Simulation summary

compound, symmetry, method, remark, volume [Å³/atom], observed
Ba2Pd6SiAs, R-3m, r²SCAN, -, 21.3, -
TlNiGaF₆, P312, HSE06, -, 16.5, -
TaRh₆Pt₅, Cmmm, MACE-MPA-0 (machine-learned potential), -, 15.0, -
MgMn₂Cl₆, C2/m, r2SCAN+rVV10, not the ground state, 22.4, -
Cr₃W₃Os₂S₈, P1, HISS, doubtful: the cell isn't fully relaxed, 15.2, -
GaAl4P4As, Imm2, SevenNet-0 (machine-learned potential), -, 21.3, -
Y₆CuSe₃S₂, C2/m, r²SCAN, -, 23.0, -
Ti₃Zn, Pm3̄m, PBEsol, -, 15.5, -
Ca₂MgPAs, Cmc2₁, vdW-DF, -, 25.7, -
Zr2Ta2NbFe, C2/m, MACE-MPA-0 (machine-learned potential), -, 18.6, -
Ca₃IrO₆, R3̄, r²SCAN, -, 13.9, -
LaPtAs, P6̄m2, PBEsol, -, 21.9, -
Ti₃InO, Cmcm, SevenNet-0 (machine-learned potential), -, 15.1, -
ordered Mg₀.₂Zn₀.₅Hg₀.₃S₀.₆Se₀.₄, C2, HSE06, -, 23.4, -
InSbSe, Cm, PET-OMat-S+D3(BJ) (machine-learned potential), -, 32.9, -
zircon-type ScVO₄, -, PET-OMat-S (machine-learned potential), -, 12.2, volume 11.72 Å³/atom (diffraction)
ordered GaTe₀.₅S₀.₅, P3̄m1, HSE06+D3, -, 26.0, -
La₄PdPt₃P₂As₂O₄, Fmm2, MACE-MPA-0 (machine-learned potential), -, 18.0, -
IrPd, Fddd, mBEEF, -, 13.9, -
AgCoF4, Cmmm, MACE-MPA-0 (machine-learned potential), not the ground state, 14.7, -
Co₄PtNi₄, I4/mmm, PET-OMat-S (machine-learned potential), -, 11.4, -
Ba2MgSn6, P-3m1, r²SCAN, -, 30.4, -
Ta₅Cu, P1̄, PBEsol, -, 16.8, -
ordered In₀.₂₅Ga₀.₇₅As₀.₃₇₅P₀.₁₂₅Sb₀.₅, Fmm2, HSE06, -, 26.8, -
Zr₄ZnGa, P4/mcc, PBEsol, -, 19.5, -
Ti4Fe4Co3IrIn4, P-43m, SevenNet-0 (machine-learned potential), -, 14.4, -
Hf₂N, Pnnm, r²SCAN, -, 15.3, -
ScAgTe2, P-421m, r²SCAN, -, 26.9, -
KBaSb, F-43m, PET-MAD-S 1.6 (machine-learned potential), -, 46.5, -
ScMn₂C₂, Fddd, SG4, -, 10.4, -
Mo2Pd10CuAg3, Amm2, r²SCAN, -, 15.1, -
Ba₃Au₃In₆Si₂Ge, Fmm2, PBEsol, -, 24.7, -